DFT results

We ran GLLB-SC on S (space group #14) (at p = 8 GPa) and found that its calculated smallest direct gap is 3.021 eV.
When Cd$_4$Ba$_2$Si$_3$GeO$_{14}$ (space group #6) (at the lattice parameters of Ba$_2$Zn$_4$Si$_3$GeO$_{14}$) is calculated with HSE06, the calculated smallest direct gap is 4.136 eV.
We ran B3PW91 on BiSF (space group P4/nmm) and found that its calculated smallest direct gap is 2.821 eV.
We ran PBEsol on CaC4O4 (space group I41/amd) and found that its calculated smallest direct gap is 3.766 eV.
We ran HSE12s on Y$_2$Si$_2$O$_7$ (space group #227) (+1% axial strain in the [110] direction) and found that its calculated smallest direct gap is 7.136 eV.
We ran PBEsol0 on Al4AsSb3 (space group R3m) and found that its calculated smallest direct gap is 1.641 eV.
We ran M06 on ZnAgSeH (space group #166) and found that its calculated smallest direct gap is 3.190 eV.
We ran r2SCAN on ZrSrSe$_3$ (space group #62) (+0.5% axial strain in the [001] direction) and found that its calculated smallest direct gap is 0.474 eV.
When GeAs$_2$Te$_4$ (space group #166) (under biaxial strain of +1% in the (0001) plane) is calculated with rev-vdW-DF2 (remark: doubtful: the gap is so narrow that the bands may be crossed or inverted), the calculated smallest direct gap is 0.197 eV.
When Cd3SbI3 (space group Pm) is calculated with r2SCAN, the calculated smallest direct gap is 1.177 eV.
When beta-V$_2$Zn$_2$O$_7$ (space group #12) is calculated with GLLB-SC, the calculated smallest direct gap is 4.144 eV.
When Ca$_2$Sr$_2$Sb$_2$Se (space group #139) (at the lattice parameters of Ba$_2$Ca$_2$Sb$_2$Se) is calculated with r2SCAN, the calculated smallest direct gap is 1.513 eV.
We ran HISS+SOC on SSeSn₆Te₄ (space group No. 8) and found that its calculated smallest direct gap is 0.328 eV.
When Ca$_2$CdPBi (space group #36) (-2.25% [100] uniaxial strain, lateral dimensions fixed) is calculated with r2SCAN, the calculated smallest direct gap is 0.420 eV.
We ran r2SCANh on BiNa$_2$LaS$_4$ (space group #2) (-3% axial strain in the [001] direction) and found that its calculated smallest direct gap is 3.522 eV.
We ran HSE06 on Sc$_2$CF$_2$ (space group #164) and found that its calculated smallest direct gap is 2.385 eV.
We ran HLE17 on C$_3$H$_9$ClPb (space group #11) (at p = 4 GPa) and found that its calculated smallest direct gap is 4.465 eV.
We ran B3LYP on AlKSe$_2$ (space group #140) (under biaxial strain of +1.2% in the (001) plane) and found that its calculated smallest direct gap is 4.381 eV and its median energy of the optical transitions is 7.422 eV.
When Al$_2$Ga$_4$N$_5$P (space group #8) is calculated with HSE06, the calculated smallest direct gap is 1.062 eV and the median energy of the optical transitions is 7.806 eV.
We ran HSE06 on NaRb$_3$S$_2$ (space group #115) and found that its calculated smallest direct gap is 2.938 eV.
We ran M06-HF on InSCl (space group #160) and found that its calculated smallest direct gap is 8.336 eV.
When CaN$_6$ (space group #70) (under biaxial strain of -2.4% in the (100) plane) is calculated with HSE06, the calculated smallest direct gap is 4.655 eV, the energy relative to the unstrained cell is 4.467 meV/atom and the mean in-plane stress, positive in tension is -1.946 GPa.
When CuCNS (rhombohedral beta-CuCNS, R3m) is measured, the smallest direct gap is 3.84 eV (film, UV-vis absorption). When hexagonal beta-CuCNS is calculated with PBEsol, the calculated smallest direct gap is 2.295 eV.
When Li2WS4 (space group I-42m) is calculated with HSE06, the calculated smallest direct gap is 2.982 eV.
When InScY$_2$N$_4$ (space group #47) is calculated with Hartree-Fock, the calculated smallest direct gap is 8.858 eV.
When InScSe$_2$O$_8$ (space group #164) is calculated with DD-RSH-CAM, the calculated smallest direct gap is 5.839 eV and the median energy of the optical transitions is 11.05 eV.
We ran HSE06+D3(BJ) on C14H22Cl2Cu2N4O2 (space group P-1) and found that its calculated smallest direct gap is 1.470 eV.
We ran HSE06+D3 on Cl (space group #61) (at p = 8 GPa) and found that its calculated smallest direct gap is 3.397 eV and its hole mass (harmonic mean over directions) is 1.698 m_e.
We ran WC on CsPbBr3 (space group R-3c) and found that its calculated smallest direct gap is 1.847 eV.
We ran r2SCAN on LuYC$_3$N$_6$ (space group #8) and found that its calculated smallest direct gap is 3.005 eV.
Measurements on SiC (P63mc) find a Young's modulus of 405 GPa (4-layer polytype, ceramic, mixed 4H/6H, powder with 3.36 wt% O, 3.15 g/cm3), a C11 of 502 GPa (hexagonal (4H, 6H), single crystal, one value given for both 4H and 6H), a C12 of 95 GPa (hexagonal (4H, 6H), single crystal, one value given for both 4H and 6H) and a C13 of 52 GPa (4H, 300 K). Measurements on SiC (alpha, P63mc) find a shear modulus of 180 GPa (ceramic, 298 K, sintered, nearly fully dense, B and C sintering aids). Measurements on SiC (cubic, F-43m) find a smallest direct gap of 6.0 eV (300 K). We ran HSE06 on 4H-SiC (space group #186) and found that its calculated smallest direct gap is 4.413 eV, its shear modulus (Hill average) is 202.5 GPa, its Young's modulus (Hill average) is 471.1 GPa, its elastic constant C11 is 531.3 GPa, its elastic constant C12 is 114.9 GPa and its elastic constant C13 is 56.31 GPa.
When Cs2AlGaC4O12 (space group P-1) (-1% uniaxial strain along [100]) is calculated with RS-DDH, the calculated smallest direct gap is 8.028 eV and the median energy of the optical transitions is 16.95 eV.